* MgZn4S4Se (R3m, no. 160): PET-MAD-S 1.6 (machine-learned potential) elastic constant C44 24.82 GPa
* In3PSb2 (I-4m2): SevenNet-0 (machine-learned potential) elastic constant C44 15.23 GPa, Poisson's ratio νH in the Hill approximation 0.357, Vickers hardness HV from an empirical formula 1.901 GPa, polycrystalline longitudinal elastic wave velocity vl 3.301 km/s, transverse elastic wave velocity in the polycrystal 1.556 km/s, Debye temperature (elastic) 162.6 K
* Nb3V3Fe2 (R3m, no. 160): PET-OMat-S (machine-learned potential) elastic constant C44 78.49 GPa, Poisson's ratio νH in the Hill approximation 0.352, polycrystalline longitudinal elastic wave velocity vl 5.829 km/s, transverse elastic wave velocity in the polycrystal 2.783 km/s, Debye temperature (elastic) 383.4 K
* Ta5Al2C3 (R-3m, no. 166): SevenNet-l3i5 (machine-learned potential) elastic constant C44 83.54 GPa, Poisson's ratio νH in the Hill approximation 0.324, polycrystalline longitudinal elastic wave velocity vl 4.993 km/s, transverse elastic wave velocity in the polycrystal 2.546 km/s, Debye temperature (elastic) 353.6 K
* In2GaSb3 (P3m1, no. 156): PET-OMat-S (machine-learned potential) elastic constant C44 16.49 GPa, Poisson's ratio νH in the Hill approximation 0.286, Vickers hardness HV from an empirical formula 2.836 GPa, polycrystalline longitudinal elastic wave velocity vl 3.422 km/s, transverse elastic wave velocity in the polycrystal 1.875 km/s, Debye temperature (elastic) 191.3 K
* GaBAsSb (R3m, no. 160): MACE-MPA-0 (machine-learned potential) elastic constant C44 2.92 GPa, Poisson's ratio νH in the Hill approximation 0.407
* BaPdAgIn2 (I4mm, no. 107): SevenNet-0 (machine-learned potential) elastic constant C44 15.59 GPa, Poisson's ratio νH in the Hill approximation 0.393, polycrystalline longitudinal elastic wave velocity vl 3.027 km/s, transverse elastic wave velocity in the polycrystal 1.272 km/s, Debye temperature (elastic) 142.7 K
* TaNb2TiN4 (R3m, no. 160): PET-MAD-S 1.6 (machine-learned potential) elastic constant C44 156.2 GPa, Poisson's ratio νH in the Hill approximation 0.317, polycrystalline longitudinal elastic wave velocity vl 6.441 km/s, transverse elastic wave velocity in the polycrystal 3.336 km/s, Debye temperature (elastic) 507.5 K
* SrCu2S2 (I4/mmm, no. 139): DFT (r2SCAN) elastic constant C44 17.20 GPa
* Ga5P3As2 (R3m, no. 160): PET-MAD-S 1.6 (machine-learned potential) elastic constant C44 40.58 GPa, Poisson's ratio νH in the Hill approximation 0.238, Vickers hardness HV from an empirical formula 6.874 GPa, polycrystalline longitudinal elastic wave velocity vl 5.347 km/s, transverse elastic wave velocity in the polycrystal 3.136 km/s, Debye temperature (elastic) 373.9 K
* ZrTiVN3 (P3m1, no. 156): PET-OMat-S (machine-learned potential) elastic constant C44 165.8 GPa
* VCoSi (F-43m, no. 216): DFT-PBE elastic constant C44 112.2 GPa
* WVC2 (P3m1, no. 156): PET-OMat-S (machine-learned potential) elastic constant C44 38.40 GPa
* wurtzite gallium antimonide: PET-OMat-S (machine-learned potential) elastic constant C44 23.81 GPa
* InGa4AlP6 (R3): MACE-MPA-0 (machine-learned potential) elastic constant C44 35.99 GPa, Poisson's ratio νH in the Hill approximation 0.285, Vickers hardness HV from an empirical formula 6.094 GPa, polycrystalline longitudinal elastic wave velocity vl 5.919 km/s, transverse elastic wave velocity in the polycrystal 3.243 km/s, Debye temperature (elastic) 384.9 K
* Sc3Y2N5 (R-3m, no. 166): DFT-PBEsol elastic constant C44 143.0 GPa, Poisson's ratio νH in the Hill approximation 0.204, polycrystalline longitudinal elastic wave velocity vl 8.612 km/s, transverse elastic wave velocity in the polycrystal 5.253 km/s, Debye temperature (elastic) 745.9 K
* Hf8C5 (R-3m, no. 166): SevenNet-l3i5 (machine-learned potential) elastic constant C44 79.84 GPa
* Nb2RuC (P6_3/mmc, no. 194): PET-OMat-S (machine-learned potential) elastic constant C44 60.02 GPa, Poisson's ratio νH in the Hill approximation 0.328, polycrystalline longitudinal elastic wave velocity vl 6.330 km/s, transverse elastic wave velocity in the polycrystal 3.204 km/s, Debye temperature (elastic) 442.2 K
* CoIr2NiAl4 (I4mm, no. 107): SevenNet-l3i5 (machine-learned potential) (remark: doubtful: it relaxed to a cell whose proportions differ from the given one's by over 8%) elastic constant C44 77.76 GPa, Poisson's ratio νH in the Hill approximation 0.377, polycrystalline longitudinal elastic wave velocity vl 5.387 km/s, transverse elastic wave velocity in the polycrystal 2.397 km/s, Debye temperature (elastic) 342.5 K
* Fe4Co3Pt (Im-3m, no. 229): DFT-PBEsol elastic constant C44 142.1 GPa, maximum site-projected spin moment 2.751 μ_B
* Sc2Te2Se (I-4m2, no. 119): SevenNet-0 (machine-learned potential) elastic constant C44 8.19 GPa, Poisson's ratio νH in the Hill approximation 0.383, polycrystalline longitudinal elastic wave velocity vl 3.733 km/s, transverse elastic wave velocity in the polycrystal 1.626 km/s, Debye temperature (elastic) 175.2 K
* BaSnO2Te (P4/mmm, no. 123): MACE-MPA-0 (machine-learned potential) elastic constant C44 6.46 GPa, Poisson's ratio νH in the Hill approximation 0.332, polycrystalline longitudinal elastic wave velocity vl 3.946 km/s, transverse elastic wave velocity in the polycrystal 1.979 km/s, Debye temperature (elastic) 230.0 K
* Cu3Mn3BiSb2 (P3m1): SevenNet-0 (machine-learned potential) elastic constant C44 15.43 GPa
* trigonal Te (P3121): PBE+D3 elastic constant C44 41.56 GPa, Poisson's ratio νH in the Hill approximation 0.223, polycrystalline longitudinal elastic wave velocity vl 3.114 km/s, transverse elastic wave velocity in the polycrystal 1.859 km/s, Debye temperature (elastic) 191.0 K [measured: C44 = 31.2 GPa (trigonal, single crystal, constant electric field), Poisson's ratio = 0.33 (hexagonal), longitudinal speed of sound = 2610 m/s (hexagonal, 293 K), transverse speed of sound = 1.41 km/s (polycrystal, 98% dense, ultrasonic pulse-echo), Debye temperature = 153 K (low temperature limit)]